DFT results

According to DFT-LDA, FeAuNi (I4mm) has a total magnetic moment per atom of 1.11 μB/atom.

According to PBEsol+SOC, MnSiO3 (R-3) ((0001)-plane biaxial strain: +1.6%) has a total magnetic moment per atom of 0.00 μB/atom.

At the rVV10 level, Co4N (Pm-3m) (+2.4% equibiaxial strain in (001), other strain components zero) shows a total magnetic moment per atom of 1.28 μB/atom.

At the HSE level, TiMnTe4 (P-3m1) (at 0.5 GPa) shows a total magnetic moment per atom of 0.52 μB/atom.

At the GGA-PBEsol level, ZrCo4Sn (F-43m) shows a total magnetic moment per atom of 0.51 μB/atom.

At the revTPSS level, ordered Al3Mo0.5W0.5Co2 (I4/mmm) shows a total magnetic moment per atom of 0.11 μB/atom.

According to r2SCAN+D3(BJ), VS2 (R3m) (uniaxial ε_[1-100] = -3.6%, ε⊥ = 0) has a total magnetic moment per atom of 0.32 μB/atom.

According to HLE17, Au2MnGeS4 (I-4) has a total magnetic moment per atom of 0.00 μB/atom.

According to HSE03, LaNiO2 (P4/mmm) has a total magnetic moment per atom of 0.24 μB/atom.

At the r2SCANh level, thortveitite-type Co2P2O7 shows a total magnetic moment per atom of 0.55 μB/atom.

According to GGA-PBEsol, Ti3AuN (Pm-3m) ((001)-plane biaxial strain: +3%) has a total magnetic moment per atom of 0.14 μB/atom.

According to r²SCAN, ReNb2S2Se4 (P3m1) has a total magnetic moment per atom of 0.12 μB/atom.

According to WC, VNi3 (I4/mmm) (fixed TaNi3 cell) has a total magnetic moment per atom of 0.00 μB/atom.

According to revPBE0, RbScMnCl6 (P312) has a total magnetic moment per atom of 0.56 μB/atom.

According to rVV10, cubic perovskite SrFeO3 ((110)-plane biaxial strain: +3%) has a total magnetic moment per atom of 0.70 μB/atom. In experiments on unstrained SrFeO3 (Pm-3m), the saturation moment per atom is 0.7 μB (in a saturating field, 4 K, pulsed-field magnetization along [111]).

According to r²SCAN, TiAg (Pmma) ((010)-plane biaxial strain: -2.4%) has a total magnetic moment per atom of 0.65 μB/atom.